## Mo2SiO7 in C2, monoclinic
r²SCAN+rVV10 results
cell volume per atom: 12.0 Å^3/atom

## Zn2GaO3(NO3) in Pbca, orthorhombic
r²SCAN+rVV10 results
cell volume per atom: 11.7 Å^3/atom

## FeCoCu2Be3 in Cmcm, orthorhombic
r2SCAN results
cell volume per atom: 9.5 Å^3/atom

## YC in I4/mmm, tetragonal, non-spin-polarized
r²SCAN+rVV10 results
cell volume per atom: 17.6 Å^3/atom

## BaZrNbSe5 in P-1, triclinic
r2SCAN results
cell volume per atom: 28.9 Å^3/atom

## Ba2NiPdO5 in C2/m, monoclinic
r²SCAN+U results
cell volume per atom: 15.3 Å^3/atom

## Hf2ON2 in R-3m, rhombohedral
HSE06 results
cell volume per atom: 14.8 Å^3/atom

## Sb in Imma, orthorhombic, non-spin-polarized
r²SCAN+rVV10 results
cell volume per atom: 30.4 Å^3/atom
experiment: Sb (R-3m): volume 30.20 Å³/atom (diffraction)